Measurements on GeO2 (α) find a density of 6.239 g/cm³. We ran r2SCAN meta-GGA on β-quartz GeO2 in P6222 and found that its unit cell dimension a is 5.369 angstrom, its lattice constant c is 5.889 angstrom, its ρ is 3.546 g/cm^3 and its mean nearest-neighbor separation is 1.728 angstrom.
We ran PBE0@PBE on Hf<sub>2</sub>SiN<sub>4</sub> in I-42d and found that its calculated E<sub>g</sub> (direct) is 3.628 eV.
When ordered Sn<sub>0.5</sub>Ge<sub>0.5</sub>S in Cm (+1.5% biaxial strain parallel to (001), zero out-of-plane strain) is calculated with r2SCAN0 (remark: doubtful: the gap is so narrow that the bands may be crossed or inverted), the calculated energy band gap is 0.12 eV.
When Al<sub>2</sub>BP<sub>3</sub> in P3m1 is calculated with DFT-LDA, the hole effective mass (harmonic mean over directions) is 0.343 m0.
When ZnGeCl6 in R-3 is calculated with DFT (PBE) (remark: without LO-TO splitting), the highest optical phonon frequency at Γ is 291 cm-1.
When ScSi<sub>2</sub>NbO<sub>8</sub> in I-4m2 is calculated with DFT (PBEsol), the ρ is 4.295 g/cm^3, the mean nearest-neighbor separation is 1.704 angstrom, the unit cell dimension a is 6.488 angstrom, the lattice constant c is 5.916 angstrom and the average nearest-neighbor distance at the 8-coordinate Sc site is 2.189 angstrom.
When SnGe3 in P-3m1 (+0.8% biaxial strain in the (0001) plane) is calculated with DFT (PBEsol), the total energy per atom referenced to zero strain is 1.416 meV/atom and the average in-plane stress (σ<sub>xx</sub> + σ<sub>yy</sub>)/2 (tensile > 0) is 1.068 GPa.
We ran DFT (PBE) on Ge3C in P63mc (+0.75% biaxial strain in the (0001) plane) and found that its (0001) out-of-plane strain is -0.289 %.
Measurements on W (Im-3m) find a volume of 15.85 Å³/atom (diffraction). We ran SCAN on W in Im-3m and found that its volume per atom is 15.5 Å3/atom.
When ordered Sn<sub>0.5</sub>Ge<sub>0.5</sub>O<sub>2</sub> in P2/c (biaxially strained by -2% in the (001) plane) is calculated with DFT (PBE), the first-shell Ge bond distance (max.) is 1.953 angstrom and the (001) out-of-plane strain is 1.552 %.
We ran PBE+D3(BJ) on Sb<sub>2</sub>Te<sub>2</sub>S in R3m (remark: without LO-TO splitting) and found that its highest optical phonon frequency at Γ is 209 cm-1.
When Ta2O5 (phase not stated) is measured, the band gap is 3.9 eV. We ran HSE06@PBE on tantalum pentoxide in Pmm2 and found that its calculated energy band gap is 3.80 eV.